Simulation summary

Task: estimate the AM05 result for orthorhombic Al1 N3 Sc2 (Immm) (+3% biaxial strain in the (001) plane) (remark: doubtful).
Answer: electron effective mass 0.32 m_e

Task: estimate the DFT (LDA) result for h-boron nitride (+1% uniaxial strain along [1-100]).
Answer: total energy per atom referenced to zero strain 2.209 meV atom⁻¹ and uniaxial stress (+ tensile, − compressive) 8.536 GPa

Task: estimate the MACE-MPA-0 (machine-learned potential) result for Au2MnSnS4 (I-42m) (remark: without LO-TO splitting).
Answer: highest optical phonon frequency at Γ 267 1/cm

In experiments on CdGa2Se4 (defect chalcopyrite, I-4), the band gap is 2.43 eV (298 K).
Task: estimate the DFT-PBEsol result for CdGa2Se4 (P1).
Answer: calculated VBM–CBM gap 0.61 eV

Task: estimate the DFT-PBE result for M23C6-type Mo₂Cr₂₁C₆.
Answer: mean atomic volume 10.3 Å³/atom

Q: What does DFT-PBEsol give for tetragonal Rb₂PdBr₄ (rubidium tetrabromopalladate) (P4/mmm) (on the lattice of K2PdBr4)?
A: The lowest zone-centre optic mode frequency (negative when imaginary) is 65.74 1/cm.

Task: estimate the DFT-PBEsol result for hexagonal Gd1 Te2 Y1 (P6̄m2) (+2.4% biaxial strain in the (11-20) plane, other dimensions held).
Answer: Fermi velocity averaged over the Fermi surface 1.435 10⁵ m/s, max. atomic spin moment m_s 6.979 Bohr magnetons, total energy per atom referenced to zero strain 15.46 meV atom⁻¹ and ⟨σ_∥⟩ (tension positive) 3.385 GPa

Task: estimate the SevenNet-l3i5 (machine-learned potential) result for orthorhombic Cd3 Hg3 S1 Te5 (Pmmm) (at 3 GPa).
Answer: mean atomic volume 26.4 Å³/atom

In the lab, unstrained GeTe (Fm-3m) shows a volume of 27.16 Å³/atom (diffraction).
Task: estimate the DFT (LDA) result for α-GeTe (R3m) (-1.6% biaxial strain in the (0001) plane).
Answer: mean atomic volume 25.6 Å³/atom

Experimentally, unstrained ZrTiO4 (alloy, Pbcn) has a band gap of 3.65 eV (diffuse reflectance at room temperature).
Q: What does DFT-r2SCAN give for ZrTiO4 (I-4m2) (+2% biaxial strain in the (001) plane)?
A: The calculated VBM–CBM gap is 2.46 eV.

Q: What does HSE06@PBE give for rhombohedral BaZnF₄ (barium zinc fluoride) (R3̄m) (at 15 GPa)?
A: The calculated smallest direct gap is 7.448 eV.

Task: estimate the optB88-vdW result for orthorhombic barium indate (remark: doubtful).
Answer: harmonic average of the effective mass of holes over crystal directions 0.747 m_e

Q: What does DFT-PBEsol give for monoclinic Hf1 O8 Ti1 V2 (Pm) (+0.8% biaxial strain in the (010) plane)?
A: The max. atomic spin moment m_s is 0.909 Bohr magnetons.

Task: estimate the vdW-DF-cx result for cubic Ag1 F6 K2 Pd1 (Fm3̄m).
Answer: enthalpy of formation -2.13 eV/atom

Task: estimate the DFT-PBEsol result for cubic Ba2 O6 Ti1 Zr1 (Fm3̄m).
Answer: static relative permittivity 107.4

Q: What does DFT-PBE give for natrite (soda ash)?
A: The shortest Na–neighbor distance in the first coordination shell is 2.324 Å and the longest Na bond length in the first coordination shell is 2.726 Å.

In experiments on InP (F-43m), the bulk modulus is 71.1 GPa (zincblende, ultrasonic).
Q: What does DFT-PBE give for InP (indium(III) phosphide)?
A: The bulk modulus is 60 GPa.

Q: What does DFT-r2SCAN give for orthorhombic Si2 Ta1 V1 (Immm) (remark: doubtful: it includes the strain energy of another functional's geometry)?
A: The enthalpy of formation is -0.24 eV/atom.

Task: estimate the DFT-r2SCAN result for InGaPAs (R3m) (+0.75% uniaxial strain along [0001]).
Answer: total energy per atom referenced to zero strain 0.525 meV atom⁻¹ and uniaxial stress (+ tensile, − compressive) 0.996 GPa

In experiments on MgZnO2 (alloy, P63mc), the band gap is 4.5 eV (film).
Q: What does HSE06@PBE give for MgZnO2 (P3m1) (+1.5% biaxial strain in the (0001) plane)?
A: The calculated VBM–CBM gap is 3.69 eV.

Q: What does DFT-PBE give for tetragonal Ge1 N4 Si2 Zn1 (I4̄)?
A: The density of states within about 0.2 eV of the Fermi energy is 0.075 states/eV per atom.

Q: What does revPBE give for CuAu-ordered In₀.₅Ga₀.₅Sb (P4̄m2)?
A: The energy relative to the P3m1 phase is -15.80 meV atom⁻¹.

Q: What does MACE-MPA-0 (machine-learned potential) give for rhombohedral ordered FeGe₀.₂₅Si₀.₇₅ (R3)?
A: The elastic modulus C44 is 120.1 GPa.

Experimentally, Au1 Ga1 (Pnma) has a volume of 17.14 Å³/atom (diffraction).
Task: estimate the DFT-r2SCAN result for orthorhombic Au1 Ga1 (Cmmm).
Answer: mean atomic volume 18.6 Å³/atom

In the lab, Sb (R-3m) at ambient pressure shows a volume of 30.21 Å³/atom (299 K, diffraction).
Task: estimate the DFT-PBEsol result for rhombohedral Sb (R-3m) (at 6 GPa).
Answer: mean atomic volume 26.8 Å³/atom

Task: estimate the DFT-r2SCAN result for tetragonal Br1 Cl1 Cs1 I1 Sn1 (P4/mmm) (+2.4% uniaxial strain along [100]).
Answer: mean atomic volume 41.9 Å³/atom

Task: estimate the SevenNet-l3i5 (machine-learned potential) result for rhombohedral Ag1 Li3 Ni3 O8 (R3̄m) (+3% biaxial strain in the (0001) plane).
Answer: total energy per atom referenced to zero strain 10.10 meV atom⁻¹ and ⟨σ_∥⟩ (tension positive) 5.331 GPa

Task: estimate the DFT (LDA) result for YZn4Al8 (I4/mmm) (remark: doubtful: it includes the strain energy of another functional's geometry).
Answer: enthalpy of formation -0.08 eV/atom

Task: estimate the PBE+U result for monoclinic Cr1 F1 O4 Te1 (C2/c).
Answer: enthalpy of formation -1.83 eV/atom

When ZrC (Fm-3m) is measured, the zone-centre TO phonon is 13 THz (zone-centre optical mode, TO and LO not distinguished).
Q: What does DFT-r2SCAN give for rocksalt zirconium monocarbide (Fm3̄m) (remark: without LO-TO splitting)?
A: The highest optical phonon frequency at Γ is 404 1/cm.

Task: estimate the DFT (LDA) result for hexagonal Mo1 Se1 Te1 (P6̄m2) (remark: doubtful).
Answer: electron effective mass 0.48 m_e

Task: estimate the PET-OMat-S (machine-learned potential) result for LiRh4Au2Cd (Pmmm) (remark: without LO-TO splitting).
Answer: highest optical phonon frequency at Γ 389 1/cm